Simulation summary

alpha-AuTi, -0.8% strain applied along the [001] axis
functional: r²SCAN-L
volume per atom: 17.0 A^3/atom
observed: unstrained AuTi (Pm-3m): volume 17.23 Å³/atom (diffraction)

InLa₂Te [Cmcm, no. 63]
functional: DFT-PBEsol
volume per atom: 32.3 A^3/atom

FeKSe₂ [C2/c, no. 15], +1.5% (001) biaxial strain
functional: hybrid DFT (HSE06)
computed minimum direct band gap: 2.241 eV
max. atomic spin moment ms: 3.629 μ_B
observed: unstrained FeKSe2 (C2/c): ordered moment 3 μB (for Fe, moment perpendicular to chain)

Al₄CoNi₂W [P4/mmm, no. 123]
functional: DFT (r2SCAN)
volume per atom: 12.7 A^3/atom

Ga₂Se₂Te [I4₁md, no. 109], +0.5% (100) biaxial strain
functional: hybrid DFT (HSE06)
computed bandgap energy: 2.64 eV

FeCl2F6 [R-3], at 3 GPa
functional: DFT-PBEsol
electronic DOS in a window of about ±0.2 eV centered on the Fermi energy: 0.538 states/eV per atom
spin polarisation near the Fermi level: 93.34 %
max. atomic spin moment ms: 2.169 μ_B

Co₂MoNi₃ [P-6m2, no. 187]
functional: DFT (r2SCAN)
magnetic moment per atom: 0.91 μB/atom

Cs₂I₆Po [Fm-3m, no. 225], +3% (110) biaxial strain
functional: DFT-PBEsol
remark: without LO-TO splitting
ω_max(Γ): 141 cm^-1